First-principles data

Compound & Symmetry & System & Method & Remark & Result & experiment \\
\hline
Ca$_{2}$Nb$_{5}$O$_{9}$ & P4/mmm & - & DFT-r2SCAN & - & formation energy from the elements -2.71 eV atom⁻¹ & - \\
PdZrF$_{6}$ & R$\bar{3}$ & - & DFT-r2SCAN & - & elongation of the equilibrium crystal habit 1.104; flatness of the equilibrium crystal shape 1; Wulff area ratio A$_{hkl}$/A$_{total}$ for the dominant form 62 %; weighted surface energy of the Wulff shape 0.42 J/m2; formation energy of a 5 nm nanoparticle -2.965 eV atom⁻¹; Wulff shape sphericity Ψ 0.91 & - \\
PbW$_{2}$O$_{8}$ & P2/c & - & DFT-HSE06 & - & calculated energy band gap 2.99 eV & - \\
KGd$_{2}$CuS$_{4}$ & Cmcm & - & DFT-r2SCAN & - & average volume per atom 23.3 Å^3/atom & - \\
Ca$_{2}$MoO$_{4}$ & Pbca & - & r2SCAN+U+rVV10 & - & mass per unit volume 4.35 g cm⁻³; decomposition energy ΔE$_{d}$ (compound minus competing phases) 30 meV/atom & - \\
La4TcSi5O18 & P1 & - & DFT-r2SCAN & - & max. atomic moment 0.49 μ_B; magnetization 0.03 T & - \\
CsCaCo$_{4}$P$_{4}$ & P4/mmm & - & DFT-r2SCAN & - & bulk modulus B 66 GPa & - \\
Ag$_{2}$C$_{6}$H$_{3}$O$_{4}$SBr·H$_{2}$O & P2$_{1}$/c & - & r2SCAN+rVV10 & - & G 9 GPa; Young's modulus 24 GPa & - \\
Zr5Ge3 & P63/mcm & (10-10) surface & DFT-r2SCAN & - & specific surface energy 2.04 J/m2 & - \\
NdDyTe2 & R3m & - & r2SCAN+rVV10 & - & formation energy from the elements -1.64 eV atom⁻¹ & - \\
tetradymite Bi$_{2}$Te$_{2}$S & - & - & optB86b-vdW & - & average volume per atom 31.7 Å^3/atom & volume 32.29 Å³/atom (diffraction) \\
CaMg$_{2}$N$_{2}$ (calcium magnesium nitride) & P$\bar{3}$m1 & - & DFT-HSE06 & - & formation energy from the elements -0.82 eV atom⁻¹ & - \\
Ce$_{2}$Ni$_{2}$Rh$_{4}$B & I4/mmm & - & DFT-r2SCAN & - & bulk modulus B 180 GPa & - \\
ScVO$_{4}$ (scandium orthovanadate) & Cmcm & (112) surface & r2SCAN+U & - & ionization energy 7.57 eV & - \\
lautite (CuAsS) & - & - & r2SCAN+rVV10 & - & mass per unit volume 4.96 g cm⁻³; decomposition energy ΔE$_{d}$ (compound minus competing phases) -10 meV/atom; cohesive energy (E$_{coh}$) 3.66 eV atom⁻¹; DOS at the Fermi level 0.02 per eV per atom & CuAsS (lautite, Pna21): density 4.9 g/cm³ \\
Zr$_{5}$AgSb$_{3}$(10$\bar{1}$0) surface & P6$_{3}$/mcm & sites: 1 & RPA, on RPBE's structures & - & H adsorption energy (RPA) -1.09 eV & - \\
K$_{2}$CuP(100) surface & Cmcm & sites: 1 & the study of adsorption in the RPA (on RPBE's orbitals and r2SCAN's structures) & - & H adsorption energy (RPA) 0.21 eV & - \\
PrIrGe & Pnma & - & DFT-r2SCAN & - & formation energy from the elements -0.86 eV atom⁻¹ & - \\
Ti$_{3}$GeN$_{2}$(10$\bar{1}$0) surface & P6$_{3}$/mmc & - & the study of adsorption in HSE06 (starting from r2SCAN's structures) & - & hydrogen adsorption energy calculated with the HSE06 hybrid functional -0.13 eV; OH adsorption energy (HSE06) -1.33 eV; difference in adsorption energy (H minus OH) at the HSE06 level 1.20 eV & - \\
Nb$_{2}$AlC MAX phase & P6$_{3}$/mmc & - & DFT-r2SCAN & - & formation energy from the elements -0.60 eV atom⁻¹ & - \\
KPbBi(101) surface & Imm2 & - & RPBE & - & specific surface energy 0.15 J/m2 & - \\
V72CrGe23N24 & Fmm2 & - & DFT-r2SCAN & the magnetic order is undecided & net magnetization 0.01 μ_B/atom & - \\
Li$_{4}$F$_{3}$ & P4/nmm & - & DFT-r2SCAN & - & net magnetization 0.00 μ_B/atom & - \\
Hf2CoCuSn2 & I-42d & (100) surface, no spin & DFT-r2SCAN & - & specific surface energy 2.00 J/m2 & - \\